## ScTi3B5O in Cmcm
DFT (r2SCAN) results
net spin moment: 0.0 μB/atom

## RbZn4P3 in R-3m
LAK results
net spin moment: 0.0 μB/atom

## BaFe4S5 in Imma
r2SCAN+rVV10 results
bulk modulus: 36 GPa

## ZrNi2Ge2 in I4/mmm
DFT (r2SCAN) results
density: 8.02 g/cm3
cohesion energy: 5.13 eV per atom
density of states at the Fermi level: 0.53 per eV per atom

## 2H-niobium(IV) sulfide
r2SCAN+rVV10 results
net spin moment: 0.0 μB/atom

## SrPd2Zn in R-3m
DFT (r2SCAN) results
bulk modulus: 89 GPa

## CoFeO(AsO4) in C2/c
r2SCAN+U results
maximum altermagnetic spin splitting: 0.49 eV
mean altermagnetic spin-splitting energy ⟨ΔE⟩: 0.070 eV
altermagnetic (AM) stabilisation energy ΔE = min(E_non-AM) − min(EAM): 16.7 meV per magnetic atom

## SrCa2Ti2O7 in I4/mmm
r2SCANh results
net spin moment: 0.0 μB/atom

## cubic double perovskite barium iron molybdenum oxide
DFT-PBE results
maximum on-site magnetic moment: 3.55 μB
spontaneous magnetization: 0.35 T
unsigned degree of spin polarisation at EF: 100 %
energy of the lowest non-ferromagnetic order relative to the ferromagnetic state: 80 meV per magnetic atom
measured: ordered moment = 4.1 μB (for Fe, 10 K, neutron powder diffraction), saturation moment per atom = 0.372 μB (polycrystal, 10 K, SQUID magnetometry)

## Na2AuBi in P4_12_12
r2SCAN+rVV10 results
net spin moment: 0.0 μB/atom

## antifluorite sodium monosulfide in Fm-3m
DFT-PBE results
ΔEf: -1.1 eV per atom
measured: formation enthalpy = -364.8 kJ/mol (298 K)

## AgI (silver monoiodide) in I4/mmm
r2SCAN+rVV10 results
net spin moment: 0.0 μB/atom